r2SCAN+rVV10 gives beta-lithium sulphate (P2_1/c) a formation energy of -2.07 eV atom⁻¹. In experiments on it, the formation enthalpy is -343.33 kcal/mol (β).
r²SCAN predicts that ScHf2C3 (P-3m1) has a formation energy of -0.85 eV atom⁻¹.
r²SCAN gives MoGeSi (P4/nmm) a formation energy of -0.27 eV atom⁻¹.
r²SCAN gives MgCu2Ga3 (P4/mmm) a formation energy of -0.02 eV atom⁻¹.
r²SCAN predicts that Tl2Pd3Se4 (Fmmm) has a formation energy of -0.44 eV atom⁻¹.
r²SCAN gives strontium samarium oxide (Fd-3m) a formation energy of -3.48 eV atom⁻¹.
r²SCAN predicts that RbCuZrS3 (Cmcm) (without spin polarization) has a formation energy of -1.50 eV atom⁻¹.
HSE gives samarium(III) arsenate (I4_1/a) a formation energy of -2.47 eV atom⁻¹.
HSE predicts that LiNb2O5 (P1) has a formation energy of -2.61 eV atom⁻¹.
HSE06+D3 predicts that MgSn2O3 (Cmcm) has a formation energy of -1.73 eV atom⁻¹.
r²SCAN gives BaPtGe3 (I4mm) a formation energy of -0.68 eV atom⁻¹.
HSE06+D3 predicts that chalcopyrite cadmium germanium phosphide has a formation energy of -0.13 eV atom⁻¹. Measurements on CdGeP2 (I-42d) find a formation enthalpy of -97.2 kJ/mol, or -0.252 eV/atom.
r2SCAN+rVV10 gives NaZn4As3 (R-3m) a formation energy of -0.34 eV atom⁻¹.
HSE predicts that BWO (C2/m) has a formation energy of -1.62 eV atom⁻¹. When Bi2WO6 (Pca21) is measured, the formation enthalpy is -1441 kJ/mol (oxide-melt solution calorimetry).
r²SCAN predicts that Zr3InC2 (P6_3/mmc) has a formation energy of -0.92 eV atom⁻¹.
r²SCAN gives Ni7Sn8 (P2/m) a formation energy of -0.18 eV atom⁻¹.
r2SCAN+rVV10 predicts that Bi4CdSe7 (C2/m) has a formation energy of -0.48 eV atom⁻¹.
r²SCAN gives RbAu3Sn4 (P4/mmm) a formation energy of -0.18 eV atom⁻¹.
r²SCAN gives Cu2CoO3 (Pmmn) a formation energy of -0.84 eV atom⁻¹.
r²SCAN gives Li2MnV(PO4)2 (P2_1/m) a formation energy of -2.46 eV atom⁻¹.
r2SCAN+rVV10 gives ZrTiTe4 (P2/m) a formation energy of -0.93 eV atom⁻¹.
r²SCAN predicts that YPd2Sn (Pna2_1) has a formation energy of -0.87 eV atom⁻¹.
r²SCAN gives La4O4Se3 (Amm2) a formation energy of -3.13 eV atom⁻¹.
r²SCAN gives VFeAs2 (P2_1/m) a formation energy of -0.35 eV atom⁻¹.
r²SCAN predicts that LuHf5Si4 (Amm2) has a formation energy of -0.79 eV atom⁻¹.
r²SCAN predicts that La3BiO6 (R-3) has a formation energy of -3.05 eV atom⁻¹.
r2SCAN+rVV10 gives MnCo5Ga2 (I4/mmm) a formation energy of -0.15 eV atom⁻¹.
r2SCAN+rVV10 predicts that InGa7Bi8 (F-43m) has a formation energy of 0.01 eV atom⁻¹.
r2SCAN+rVV10 predicts that Au2SiTe2Se (Imm2) has a formation energy of 0.02 eV atom⁻¹.
r²SCAN gives Hf2Te (C2/m) a formation energy of -0.56 eV atom⁻¹.
r²SCAN predicts that BaCu2Al3 (P6/mmm) has a formation energy of -0.24 eV atom⁻¹.
r2SCAN+rVV10 predicts that Dy2GeBr2 (P-3m1) has a formation energy of -1.69 eV atom⁻¹.